{"compound": "rhombohedral scandium aluminate (ScAlO3)", "space_group": "R3c", "method": "PBE", "lowest zone-center optical phonon frequency (negative if imaginary) [cm⁻¹]": 228.9, "⟨ε∞⟩": 4.208, "static refractive index n(0) averaged over directions": 2.051, "Δn (ne − no)": -0.061}
{"compound": "hexagonal Ir1 Li1", "space_group": "P-6m2", "method": "SevenNet-l3i5 (machine-learned potential)", "mean atomic volume [Å^3/atom]": 13.6, "measured": "volume = 13.36 Å³/atom (diffraction)"}
{"compound": "CuMnSb", "space_group": "I-4m2", "system": "-2% uniaxial strain along [110]", "method": "PBE", "lattice parameter a [Å]": 4.296, "c-axis lattice parameter [Å]": 6.103, "crystal density [g/cm3]": 7.088, "mean NN distance [Å]": 2.635, "smallest first-neighbour distance of antimony [Å]": 2.635, "d_max from Sb to its first coordination shell [Å]": 2.635}
{"compound": "trigonal Na2 O1 Se1", "space_group": "P31m", "method": "PBEsol", "me* [m0]": 0.41}
{"compound": "trigonal Nb1 Se8 Ta2 W1", "space_group": "P3m1", "method": "PBE+D3(BJ)", "remark": "doubtful", "density of states within about 0.4 eV of the Fermi energy [states/eV per atom]": 0.532}
{"compound": "polar orthorhombic hafnium oxide", "space_group": "Pca21", "system": "[100] axis strained uniaxially by +2%", "method": "LDA", "computed band gap [eV]": 4.29, "measured": "unstrained HfO2 (amorphous): band gap = 5.7 eV (electron energy loss spectroscopy)"}
{"compound": "MgZnO2", "space_group": "P-4m2", "method": "PBE+D4", "mean atomic volume [Å^3/atom]": 12.2}
{"compound": "Ge3SSeTe", "space_group": "Cm", "method": "revPBE", "remark": "doubtful", "harmonic average of the effective mass of holes over crystal directions [m0]": 0.266}